Computed values

At the hybrid DFT (HSE06) level, TlLiPo (R-3m, No. 166) shows a calculated VBM–CBM gap of 1.1 eV.

According to hybrid DFT (HSE06), LaTeBr (Pnma, No. 62) has a calculated VBM–CBM gap of 1.4 eV.

According to DFT (r2SCAN), CdCaCl2F2 (P4mm, No. 99) has a theoretical density of 4.36 g/cm³, a formation energy ΔEcp relative to the most competing phases of 126 meV atom⁻¹ and an E_coh per atom of 3.94 eV/atom.

At the r2SCAN+rVV10 level, tetragonal double perovskite AuAgCs2Cl6 shows a mean atomic volume of 28 Å^3/atom. When AuAgCs2Cl6 (I4/mmm) is measured, the volume is 29.98 Å³/atom (diffraction).

At the HSEsol level, Ag3CsS2 (R-3m, No. 166) shows a mean atomic volume of 34 Å^3/atom. Experimentally, Ag3CsS2 (C2/m) has a volume of 24.09 Å³/atom (diffraction).

According to DFT (r2SCAN), Ti4B5O (Cmcm) has a net magnetization of 0.0 μB/atom.

According to DFT-PBE, Sn3IrMg (P3121, No. 152) has a theoretical density of 8.23 g/cm³, a formation energy ΔEcp relative to the most competing phases of 10 meV atom⁻¹, an E_coh per atom of 3.91 eV/atom and an electronic density of states at the Fermi level N(EF) of 0.31 per eV per atom.

At the hybrid DFT (HSE06) level, W2ScKO8 (P-3m1, No. 164) shows a formation energy per atom of -2.5 eV/atom.

According to DFT (r2SCAN), GaPt5P (P4/mmm, No. 123) has a formation energy per atom of -0.5 eV/atom.

According to hybrid DFT (HSE06), Lu2BaS4 (Cmcm, No. 63) has a calculated smallest valence-to-conduction band separation at the same k-point of 2.42 eV.

According to DFT (r2SCAN), GaIr3Sr2 (P63/mmc, No. 194) has a formation energy per atom of -0.4 eV/atom.

At the r2SCAN+U level, TaFeSr2O6 (P4/mbm, No. 127) shows a formation energy per atom of -3.0 eV/atom.

At the DFT (r2SCAN) level, ZnAu2Ti (Fm-3m, No. 225) shows a theoretical density of 12.99 g/cm³, a formation energy ΔEcp relative to the most competing phases of 10 meV atom⁻¹, an E_coh per atom of 3.63 eV/atom and an electronic density of states at the Fermi level N(EF) of 0.51 per eV per atom.

At the DFT-PBE level, TaAlEu2O6 (R-3, No. 148) shows a net magnetization of 1.4 μB/atom.

At the DFT (r2SCAN) level, CsCN (R3m, No. 160) shows a formation energy per atom of -0.4 eV/atom. In experiments on CsCN (Pm-3m), the formation enthalpy is -121 kJ/mol (298.15 K).

According to HSEsol, AuLi2As (C2/c, No. 15) has a formation energy per atom of -0.6 eV/atom.

At the hybrid DFT (HSE06) level, La3AgSiSe7 (P63) shows a mean atomic volume of 26 Å^3/atom. Experimentally, it has a volume of 24.16 Å³/atom (diffraction).

At the DFT (r2SCAN) level, CuRbS (P42/m, No. 84) shows a net magnetization of 0.0 μB/atom.

According to r2SCAN+U, AlCoCa2O5 (C2, No. 5) has a net magnetization of 0.0 μB/atom.

At the r2SCANh level, Be2MgP2 (P-3m1, No. 164) shows a calculated VBM–CBM gap of 1.5 eV.

At the DFT-PBE level, InBaLiP2 (P2/m, No. 10) shows a calculated smallest valence-to-conduction band separation at the same k-point of 0.49 eV.

At the r2SCAN+rVV10 level, V5F12 (P2, No. 3) shows a formation energy per atom of -3.2 eV/atom.

According to r2SCAN+rVV10, ordered GdSb0.5As0.5 (R-3m, No. 166) has a max. atomic moment of 7.05 μ_B, a μ0M of 0.00 T, an unsigned degree of spin polarisation at EF of 0.0 % and a ferromagnetic stabilization energy relative to the lowest competing magnetic order of -7 meV per magnetic atom.

At the r2SCAN+rVV10 level, Tl4TeO5 (P-1, No. 2) shows a theoretical density of 9.45 g/cm³ and an E_coh per atom of 3.57 eV/atom.